crystal & symmetry & case & theory & remark & result & experimental value \\
\hline
Pt$_2$Ag$_3$ & I4/mmm, No. 139 & - & r²SCAN & - & lattice constant a 2.799 Å; lattice constant c 20.83 Å; density 14.53 g/cm³; mean distance to the nearest neighbour 2.799 Å; shortest distance between two atoms 2.799 Å & - \\
monoclinic Ge6SSeTe4 & Pm, #6 & - & GGA-PBEsol & - & lattice constant a 7.313 Å; lattice constant b 4.065 Å; lattice constant c 10.01 Å & - \\
ScVFe$_4$ & F-43m, No. 216 & Lu-for-Sc substitution, 1 out of 4 & r²SCAN & doubtful & lattice constant a 6.937 Å; mean distance from the doped site to its 16 nearest neighbours 2.928 Å; change in volume per atom 1.163 % & - \\
Pd$_3$Au$_3$Ag & P6$_3$/m, No. 176 & - & r²SCAN & - & lattice constant a 7.502 Å; lattice constant c 4.703 Å; density 14.75 g/cm³; mean distance to the nearest neighbour 2.787 Å; shortest distance between two atoms 2.782 Å & - \\
PbCdSn$_2$Te$_4$ & C2/m, No. 12 & - & r²SCAN & - & lattice constant a 14.77 Å; lattice constant b 4.501 Å; lattice constant c 7.801 Å; density 6.933 g/cm³; mean distance to the nearest neighbour 3.123 Å; β of the conventional cell 99.75 ° & - \\
Na$_5$InS$_4$ & P2$_1$/m, No. 11 & Sn-for-In substitution, 1 out of 4 & r²SCAN & - & lattice constant a 6.742 Å; lattice constant b 8.838 Å; lattice constant c 7.835 Å; mean distance from the doped site to its 4 nearest neighbours 2.582 Å; change in volume per atom 0.591 % & - \\
monoclinic lanthanum oxyorthosilicate & - & Y-for-La substitution (8-fold site), 1 out of 8 & HSE & - & lattice constant a 9.191 Å; lattice constant b 7.717 Å; lattice constant c 6.911 Å; mean distance from the doped site to its 8 nearest neighbours 2.442 Å; change in volume per atom -1.483 % & - \\
TiPd$_2$Sn & I4/mmm, No. 139 & - & r²SCAN & - & lattice constant a 4.303 Å; lattice constant c 7.124 Å; density 9.554 g/cm³; mean distance to the nearest neighbour 2.793 Å; shortest distance between two atoms 2.793 Å & a = 4.588, c = 6.045 Å (polycrystal, low-temperature powder XRD) \\
NbIr3 & Pm-3m & Ta substituting for Ir, 1 in 24 & r²SCAN & - & lattice constant a 3.911 Å; mean distance from the doped site to its 12 nearest neighbours 2.790 Å; change in volume per atom 0.913 % & - \\
La2MnRh4Ge3 & P-4m2 & - & r²SCAN & not the ground state & lattice constant a 4.211 Å; lattice constant c 10.50 Å & - \\
Fe$_4$PtPd & F-43m, No. 216 & - & GGA-PBEsol & - & lattice constant a 6.654 Å & - \\
CaAg$_2$ & Imma, No. 74 & - & r²SCAN & - & lattice constant a 4.660 Å; lattice constant b 7.297 Å; lattice constant c 8.136 Å & a = 4.68, b = 7.26, c = 8.14 Å (diffraction, on the paper's own axes) \\
HfS2 & - & Se substituting for S in a sheet, 1 in 24 & r²SCAN & - & lattice constant a 3.644 Å; height between the outermost atoms 3.067 Å; mean distance from the doped site to its 3 nearest neighbours 2.672 Å; change in area per atom 0.274 % & - \\
Ta$_4$Cr$_3$C$_7$ & R3, No. 146 & vanadium-for-Ta substitution (site 1 of 2), 1 out of 8 & r²SCAN & - & lattice constant a 8.146 Å; lattice constant c 7.521 Å; mean distance from the doped site to its 6 nearest neighbours 2.148 Å; change in volume per atom -1.619 % & - \\
ScInMnSe3 & Cmcm & - & GGA-PBEsol & not the ground state & lattice constant a 3.856 Å; lattice constant b 13.41 Å; lattice constant c 10.40 Å & - \\
RbCl$_3$ & R-3m, No. 166 & F-for-Cl substitution (2-fold site), 8.33% F doping & r²SCAN & - & lattice constant a 5.409 Å; lattice constant c 20.45 Å; mean distance from the doped site to its 2 nearest neighbours 2.032 Å; change in volume per atom -1.816 % & - \\
chalcopyrite BeSiP$_2$ & - & Au-for-Be substitution, 1 out of 16 & r²SCAN & - & lattice constant a 5.128 Å; lattice constant c 10.26 Å; mean distance from the doped site to its 4 nearest neighbours 2.375 Å; change in volume per atom 1.043 % & - \\
Ag$_3$AsSe$_4$ & P-43m, No. 215 & Si-for-As substitution, 1 out of 4 & r²SCAN & - & lattice constant a 5.918 Å; mean distance from the doped site to its 4 nearest neighbours 2.292 Å; change in volume per atom -0.951 % & - \\
AgP$_3$O$_8$ & C2/m, No. 12 & - & HSE & - & lattice constant a 7.691 Å; lattice constant b 4.834 Å; lattice constant c 8.259 Å & - \\
ZnCdTe$_2$ & R3m, No. 160 & In-for-Zn substitution, 1 out of 7 & r²SCAN & - & lattice constant a 4.527 Å; lattice constant c 22.11 Å; mean distance from the doped site to its 4 nearest neighbours 2.953 Å; change in volume per atom 2.744 % & - \\
Ba$_3$Ru$_2$ZnO$_9$ & P-3m1, No. 164 & - & r²SCAN & - & lattice constant a 5.679 Å; lattice constant c 6.961 Å & - \\
rhombohedral potassium niobium oxide & R3m, No. 160 & Cd-for-Nb substitution, 1 out of 7 & r²SCAN & - & lattice constant a 5.768 Å; lattice constant c 7.072 Å; mean distance from the doped site to its 6 nearest neighbours 2.234 Å; change in volume per atom 4.418 % & - \\
Hf$_7$C$_2$N$_5$ & I4/mmm, No. 139 & Ti-for-Hf substitution (site 3 of 4), 14.3% Ti doping & r²SCAN & - & lattice constant a 3.193 Å; lattice constant c 31.83 Å; mean distance from the doped site to its 6 nearest neighbours 2.261 Å; change in volume per atom -2.240 % & - \\
zinc-blende ZnTe & - & Si-for-Te substitution, 1 out of 16 & r²SCAN & - & lattice constant a 6.079 Å; mean distance from the doped site to its 4 nearest neighbours 2.397 Å; change in volume per atom -1.705 % & - \\
Sr5InGa5 & P-6m2 & Ca substituting for Sr (5-fold site), 1 in 15 & r²SCAN & - & lattice constant a 5.802 Å; lattice constant c 10.47 Å; mean distance from the doped site to its 5 nearest neighbours 3.257 Å; change in volume per atom -1.023 % & - \\
HfCo$_6$Si$_6$ & P6/mmm, No. 191 & - & r²SCAN & - & lattice constant a 4.849 Å; lattice constant c 7.470 Å & - \\
Ru$_4$Rh$_3$Co$_5$ & P3m1, No. 156 & Pt-for-Co substitution (site 5 of 5), 20% Pt doping & GGA-PBEsol & - & lattice constant a 2.654 Å; lattice constant c 24.94 Å; mean distance from the doped site to its 12 nearest neighbours 2.707 Å; change in volume per atom 3.362 % & - \\
V$_6$GaRh & Pm-3, No. 200 & - & r²SCAN & - & lattice constant a 4.751 Å; density 7.404 g/cm³; mean distance to the nearest neighbour 2.428 Å; mean distance from Ga to its 12 nearest neighbours 2.661 Å & - \\
Ni$_2$ZrGe$_2$ & P4/nmm, No. 129 & - & r²SCAN & - & lattice constant a 3.834 Å; lattice constant c 9.926 Å & - \\
Ba$_2$Ir$_3$O$_8$ & C2/m, No. 12 & Cl-for-O substitution (site 2 of 3), 1 out of 16 & r²SCAN & - & lattice constant a 12.21 Å; lattice constant b 6.546 Å; lattice constant c 5.461 Å; mean distance from the doped site to its 2 nearest neighbours 2.358 Å; change in volume per atom 2.649 % & - \\
CsCl-type LaAg & - & - & r²SCAN & - & lattice constant a 3.816 Å; density 7.375 g/cm³; mean distance to the nearest neighbour 3.305 Å; shortest distance between two atoms 3.305 Å & a = 3.815 Å (295 K) \\
La$_6$AuGa & C2/m, No. 12 & Zn-for-Au substitution, 1 out of 4 & r²SCAN & - & lattice constant a 7.838 Å; lattice constant b 7.842 Å; lattice constant c 8.955 Å; mean distance from the doped site to its 8 nearest neighbours 3.261 Å; change in volume per atom -0.099 % & - \\